Crystal, Space group, Case, Method, Remark, Computed bandgap energy [eV], experiment
ReMoWO9, "P3m1, trigonal", -, DFT-PBEsol, -, 0.00, -
(100) scandium sesquioxide surface, "C2/m, monoclinic", film 11.3 angstroms in thickness, PW91, -, 3.75, bulk Sc2O3 (Ia-3): band gap = 6.3 eV
(110) indium monophosphide surface, -, film 8.4 angstroms in thickness, HSE06@PBE, -, 1.79, "bulk InP (sphalerite, F-43m): band gap = 1.35 eV (at Γ)"
(001) GeSiO4 surface, "P2_1, monoclinic", film 7.0 angstroms in thickness, HSE06@PBE, -, 4.89, -
BiSb3SeTe5, "Cm, monoclinic", -, hybrid DFT (HSE06), "doubtful: the step to a band edge, which was taken from another method's bands, may not hold here", 0.00, -
α-PbO2-type tin(IV) oxide, -, -, LAK, -, 2.32, "SnO2 (Pbcn): band gap = 3.74 eV (film, optical transmission)"
Mg2TiGeO6, "R3, rhombohedral", -, DFT (LDA), -, 3.07, -
Ga2Al2NP3, "Cm, monoclinic", -, PBE0@PBE, -, 2.42, -
(110) cubic boron monophosphide surface, -, film 9.6 angstroms in thickness, hybrid DFT (HSE06), -, 1.28, bulk BP (F-43m): band gap = 2.0 eV (298 K)
(100) Al2SeS surface, "Pmn2_1, orthorhombic", film 11.2 angstroms in thickness, DFT (r2SCAN), -, 1.48, -
(11-20) InAl2NP2 surface, "P3m1, trigonal", film 3.7 angstroms in thickness, HSEsol, -, 2.81, -
KNaTe, "Pnma, orthorhombic", -, rev-vdW-DF2, -, 1.95, -